Calculated properties

Hf₄Se₇Te [Pm, No. 6], Bi_Se defect (site 1 of 7), doped with 7.14% bismuth
functional: r²SCAN+D3(BJ)
lattice parameter a: 6.530 angstrom
lattice parameter b: 3.767 angstrom
c lattice constant: 12.81 angstrom
average distance from the impurity site to the 3 nearest atoms: 3.017 angstrom
relative change in volume per atom: 1.344 %

β-LiAsSe₂
functional: PW91
remark: doubtful: it includes the strain energy of another functional's geometry
heat of formation: -0.58 eV atom⁻¹

(010) alpha-gallium surface, 7.7 Å thick film
functional: GGA-PBE
remark: doubtful
density of states N(E) averaged over approximately EF ± 0.2 eV: 0.439 states/eV per atom

W₂SSe₃ [P1̄, No. 2], Vac_Se⁰ defect (site 3 of 3), relative to the pure elements, supercell of 24 atoms
functional: r²SCAN
remark: doubtful: it includes the strain energy of another functional's geometry
formation energy: 2.85 eV

YC₆ [P6₃/mmc, No. 194], Vac_C⁰ defect, supercell size: 42 atoms
functional: r²SCAN
density of states N(E) averaged over approximately EF ± 0.4 eV: 0.201 states/eV per atom

KNaTeO₃ [P3, No. 143]
functional: DFT-LDA
remark: doubtful: it includes the strain energy of another functional's geometry
mixing energy relative to K₂TeO₃ and Na₂TeO₃ in the P3̄ structure: 18.56 meV atom⁻¹

(100) SnGeO₄ surface [Cmmm, No. 65], 13.1 Å thick film
functional: PBE0@PBE
theoretical band gap: 2.88 eV

W₂Mo₂SeS₇ [Cm, No. 8]
functional: HSE
theoretical largest energy gap near the Fermi level: 1.317 eV
theoretical energy gap between occupied and unoccupied states: 1.317 eV

Tl₄BrCl₃ [Pm3̄m, No. 221]
functional: GGA-PBEsol
atomic volume: 32.5 Å³ per atom

spinel cadmium chromite [Fd3̄m, No. 227], Ga_Cd defect, 1 out of 4
functional: GGA-PBEsol
substitution energy E_sub: -0.14 eV

AgSbTeSe [I4̄m2, No. 119]
functional: r²SCAN
atomic volume: 25.9 Å³ per atom

(112̄0) PdAgCuIn surface [P3m1, No. 156], 7.6 Å thick film
functional: PW91
theoretical band gap: 0.00 eV

Na₃Li₅Se₄ [P4̄3m, No. 215]
functional: r²SCAN+D3(BJ)
atomic volume: 20.6 Å³ per atom

chalcopyrite zinc silicon arsenide, Vac_As⁰ defect, relative to the pure elements, supercell of 32 atoms
functional: GGA-PBE
remark: doubtful: it includes the strain energy of another functional's geometry
formation energy: 2.54 eV

TaMoC2 [P-6m2]
functional: MACE-MPA-0 (machine-learned potential)
min. optical phonon freq. at Γ (imag. as negative): 140.2 cm⁻¹

Ge3Si3N8 [P-6], neutral Ge-on-Si antisite, 28-atom cell, from the pure elements
functional: PW91
remark: doubtful: it includes the strain energy of another functional's geometry
formation energy: 2.62 eV

HfZrS₄ [C2/m, No. 12]
functional: GGA-PBE
remark: doubtful: it includes the strain energy of another functional's geometry
heat of formation: -1.56 eV atom⁻¹

W₂Mo₂S₇Te [P3m1, No. 156], As_S defect (site 5 of 7), 1 out of 21
functional: r²SCAN+D3(BJ)
remark: doubtful
net magnetic moment of the simulation cell (spin only): 0.250 μ_B
maximum local spin moment: 0.036 μ_B

(112̄0) Mg₂CdZnO₄ surface [P3m1, No. 156], 6.6 Å thick film
functional: PBE0@PBE
ionization potential (IP): 7.29 eV

Li6VBr7Cl [I4mm]
functional: GGA-PBEsol
magnetic moment: 0.20 μB per atom

(100) RuCoGeSi surface [P2₁, No. 4], 9.2 Å thick film
functional: GGA-PBEsol
magnetic moment: 0.00 μB per atom

Hf₂SSe₃ [P3̄m1, No. 164]
functional: HSE06@PBE
theoretical minimum direct energy gap: 1.457 eV
experiment: Hf2SSe3 (alloy, P-3m1): band gap = 1.35 eV (300 K, optical absorption edge)

(010) ReSb₄ surface [P1̄, No. 2], 6.5 Å thick film
functional: GGA-PBEsol
surface energy: 0.56 J/m^2

CdHgTe₂ [R3m, No. 160]
functional: PET-OMat-S+D3(BJ) (machine-learned potential)
heat of formation: -0.22 eV atom⁻¹